Simulation summary

Sc5N4P (I4/m), (001) surface, 4.8 Å film by MACE-MPA-0 (machine-learned potential) => specific surface energy 0.78 J m-2
Ti2CN (P4/mmm) by optB88-vdW (remark: doubtful: it includes the strain energy of another functional's geometry) => formation enthalpy -1.52 eV/atom
ordered Sc0.75In0.25N (R-3m), (11-20)-oriented surface, 4.9 Å thick film by PET-MAD-S 1.6 (machine-learned potential) => specific surface energy 2.91 J m-2
GaP (gallium(III) phosphide), (11-20) slab, slab thickness of about 8 Å by HSE06@PBE => theoretical band gap E_g 2.44 eV
HgMnO3 (Pm-3m) by HSE06 => maximum local spin moment 2.577 Bohr magnetons
ordered GeS0.5Te0.125Se0.375 (Cm) by rev-vdW-DF2 => mass per unit volume 4.877 g/cc, avg. NN distance r_NN 2.497 angstrom, unit-cell parameter a 8.800 angstrom, b 7.657 angstrom, lattice parameter c 11.71 angstrom, β (conventional cell) 112.1 deg
rock-salt zirconium mononitride (Fm-3m), Nb(Zr) defect, 1/16 substitution by r2SCAN (remark: doubtful) => mean density of states in a window of roughly ±0.4 eV centred on E_F 0.308 states/eV per atom
KLaC2O6 (Pmn21), (100) surface, 10.2 Å film by PBEsol => IP 5.85 eV
ZrSSe (P3m1), nanosheet, 2L by r²SCAN+D3(BJ) => cleavage energy E_cl 0.35 J m-2
B1 zinc(II) oxide, (001)-oriented surface, 8.7 Å thick film by HSE06@PBE => electron affinity χ 4.27 eV [experimental value: ZnO (P63mc): electron affinity 4.35 eV (approximate)]
Mg2CdCl6 (P-31m) by vdW-DF-C09 => electron band mass 0.46 m_0
ZrPtS4 (P3m1), Cl(S) defect (site 2 of 4), doped with 6.25% chlorine by PBE+D3(BJ) (remark: doubtful) => net magnetic moment of the simulation cell (spin only) 0.318 Bohr magnetons, maximum local spin moment 0.050 Bohr magnetons
La5Sb3 (P63/mcm) by PBEsol => unit-cell parameter a 9.446 angstrom, lattice parameter c 6.538 angstrom [experimental value: a = 9.42, c = 6.62 Å (D8_8)]
beta-CoGa, (110)-oriented surface, 10.2 Å thick film by PBEsol => electron work function 4.92 eV
CoFe (Cmmm) by PBE => magnetization M 2.11 μ_B/atom [experimental value: CoFe (CsCl type (B2), Pm-3m): saturation moment per atom 2.35 μB (atomically ordered)]
Si2CGe (P3m1) by PBE => volume per atom 15.6 A^3/atom
PdPtTe2 (P-3m1) by PBEsol (remark: without LO-TO splitting) => top zone-centre optical mode 170 1/cm
scheelite-type zirconium germanate by rigid-ion Morse (force field) => volume per atom 10.5 A^3/atom [experimental value: volume 10.41 Å³/atom (diffraction)]
CaF2 (calcium fluoride) (Pnma), (010)-oriented surface, 5.3 Å thick film by PBEsol => theoretical min. direct gap 6.901 eV [experimental value: bulk CaF2 (Fm-3m): smallest direct gap 12.1 eV (far-UV reflectance)]
Ge2SbAsTe5 (P3m1), neutral Te vacancy (next to 3 As), 36-atom cell, from the pure elements by LDA (remark: doubtful: it includes the strain energy of another functional's geometry) => ΔE_f 1.58 eV
GeS2 (germanium(IV) sulfide) (P42/nmc), nanosheet, 2L by r²SCAN+D3(BJ) => IP 5.93 eV
InGaAlAs3 (P3m1), Sn(In) defect, 1/4 substitution by LDA => theoretical energy gap between occupied and unoccupied states 0.000 eV
AgCuI2 (P3m1), (11-20)-oriented surface, 10.8 Å thick film by PBE => IP 5.02 eV
Fe2CoNi (P4/mmm), (110)-oriented surface, 3.6 Å thick film by PBE => specific surface energy 2.30 J m-2